{"compound": "MoPt3", "space_group": "Pmmm", "method": "r²SCAN", "formation energy per atom [eV per atom]": -0.27}
{"compound": "AlGa4Sb5", "space_group": "I-4", "method": "GGA-PBEsol", "formation energy per atom [eV per atom]": -0.12}
{"compound": "15R-silicon carbide", "method": "r2SCAN+D3(BJ)-ATM", "theoretical band gap Eg [eV]": 2.32, "measured": "band gap 3.0 eV (15R, indirect)"}
{"compound": "Cu3Li", "space_group": "Pm-3m", "system": "sheared by +2.4% between the [110] and [001] axes", "method": "vdW-DF2", "remark": "without LO-TO splitting", "ω_max(Γ) [cm-1]": 356}
{"compound": "CrHf2Rh", "space_group": "P4/mmm", "method": "GGA-PBEsol", "cell volume per atom [Å³/atom]": 16.3}
{"compound": "Be4OTe3", "space_group": "P-43m", "method": "r²SCAN", "min. optical phonon freq. at Γ (imag. as negative) [cm-1]": 105.3}
{"compound": "CdIr2Nb", "space_group": "P4/mmm", "method": "SevenNet-0 (machine-learned potential)", "bulk modulus B0 [GPa]": 188}
{"compound": "Au4GaHg3Mg4", "space_group": "P-43m", "method": "HSE", "remark": "without LO-TO splitting", "ω_max(Γ) [cm-1]": 222}
{"compound": "CoCrFeSn", "space_group": "F-43m", "method": "PET-OMat-S (machine-learned potential)", "cell volume per atom [Å³/atom]": 13.3}
{"compound": "CrMo3Ru2", "space_group": "R-3m", "method": "r²SCAN", "density of states N(E) averaged over approximately EF ± 0.4 eV [states/eV per atom]": 0.715, "max. Γ phonon freq. (computed cell) [cm-1]": 385.8, "mixing energy relative to Cr2Ru and Mo2Ru in the Fd-3m structure [meV atom⁻¹]": 16.90}
{"compound": "Co4Pt2Ni2Al3Si", "space_group": "Fmm2", "method": "PET-OMat-S (machine-learned potential)", "isotropic aggregate VS [km/s]": 1.741, "elastic-constant Debye temperature TD [K]": 243.6}
{"compound": "ZnGaAsS", "space_group": "R3m", "system": "+0.75% biaxial strain in the (0001) plane", "method": "r²SCAN", "a [angstrom]": 3.951, "unit-cell parameter c [angstrom]": 19.09, "volumetric mass density [g/cm^3]": 4.673, "mean nearest-neighbour distance [angstrom]": 2.382, "minimum first-shell distance around As [angstrom]": 2.418, "distance from arsenic to the furthest atom in its first coordination sphere [angstrom]": 2.428}
{"compound": "C5HfSi2Ta2", "space_group": "P3m1", "method": "r²SCAN", "volumetric mass density [g/cm^3]": 8.424, "mean nearest-neighbour distance [angstrom]": 1.997, "a [angstrom]": 3.289, "unit-cell parameter c [angstrom]": 13.82, "Hf-site bond length averaged over the 4 nearest neighbours [angstrom]": 2.116}
{"compound": "h-boron nitride", "system": "uniaxially strained by +3.6% along [1-100]", "method": "GW (G0W0 from HSE06)", "theoretical lowest direct bandgap [eV]": 6.681, "measured": "BN (hexagonal (layered), P63/mmc): smallest direct gap 6.42 eV (film, 300 K, photocurrent excitation spectroscopy)"}
{"compound": "Hf2N2S", "space_group": "P63/mmc", "method": "WC", "theoretical band gap Eg [eV]": 0.86}
{"compound": "H3ISi", "space_group": "Pmn2_1", "system": "at 3 GPa", "method": "r2SCAN+D3(BJ)", "remark": "without LO-TO splitting", "ω_max(Γ) [cm-1]": 2295}
{"compound": "AuF6Zr", "space_group": "P-1", "method": "MS-B86bl", "density of states N(E) averaged over approximately EF ± 0.2 eV [states/eV per atom]": 0.546}
{"compound": "CsCl-type RuSi", "space_group": "Pm-3m", "system": "-3.6% uniaxial strain along [111]", "method": "PET-OMAD-S (machine-learned potential)", "remark": "without LO-TO splitting", "ω_max(Γ) [cm-1]": 333}
{"compound": "Ge3Pb4Sn", "space_group": "P3m1", "method": "HSE", "theoretical band gap Eg [eV]": 0.00}
{"compound": "MgO2Sr", "space_group": "P3_121", "method": "GW (G0W0 from r2SCAN)", "theoretical band gap Eg [eV]": 5.26}
{"compound": "HfTa2Mo", "space_group": "P4/mmm", "system": "on the lattice of TiTa2Mo", "method": "LDA (VWN)+SOC", "density of states N(E) averaged over approximately EF ± 0.2 eV [states/eV per atom]": 1.191, "avg. Fermi velocity vF [10⁵ m/s]": 4.460}
{"compound": "GeNi5Si", "space_group": "P4/mmm", "method": "GGA-PBEsol", "remark": "without LO-TO splitting", "ω_max(Γ) [cm-1]": 416}
{"compound": "H6LiLuRu", "space_group": "F-43m", "method": "r2SCAN+D3(BJ)-ATM", "min. optical phonon freq. at Γ (imag. as negative) [cm-1]": 162.7, "mean clamped-ion dielectric constant": 5.268, "directionally averaged long-wavelength refractive index": 2.295, "birefringence (ne − no)": 0.000}
{"compound": "HfTiNbN3", "space_group": "I4mm", "method": "GGA-PBEsol", "basal-plane resistivity scaling figure of merit (ρ0λ) [10⁻¹⁶ Ω m²]": 5.354, "(ρλ)_c [10⁻¹⁶ Ω m²]": 23.47, "ν_VRH": 0.266, "aggregate compressional wave velocity VP [km/s]": 7.195, "isotropic aggregate VS [km/s]": 4.064, "elastic-constant Debye temperature TD [K]": 614.0}
{"compound": "Ca3F2Sn", "space_group": "Cmcm", "system": "under biaxial strain of -0.8% in the (001) plane", "method": "GGA-PBEsol", "theoretical band gap Eg [eV]": 0.97}
{"compound": "2H-YCuO2", "space_group": "P63/mmc", "system": "+1.2% shear strain between [11-20] and [1-100]", "method": "r²SCAN", "remark": "without LO-TO splitting", "ω_max(Γ) [cm-1]": 733}
{"compound": "Cu2SnTe3", "space_group": "Imm2", "method": "LAK", "density of states N(E) averaged over approximately EF ± 0.2 eV [states/eV per atom]": 0.069}
{"compound": "AlGa4In2P7", "space_group": "Imm2", "method": "r2SCAN+D3(BJ)-ATM", "conduction-band effective mass [m_0]": 0.34}
{"compound": "LiSe2Zr", "space_group": "P-3m1", "method": "HSE", "min. optical phonon freq. at Γ (imag. as negative) [cm-1]": 145.8}
{"compound": "Ag2AlCu", "space_group": "P4mm", "method": "PET-MAD-S 1.6 (machine-learned potential)", "remark": "doubtful: it relaxed to a cell whose proportions differ from the given one's by over 8%", "cell volume per atom [Å³/atom]": 15.1}
{"compound": "Heusler InPd2Y", "method": "HSE", "formation energy per atom [eV per atom]": -1.01}
{"compound": "CdMgTe2", "space_group": "Pmc2_1", "method": "HSE", "theoretical band gap Eg [eV]": 2.36}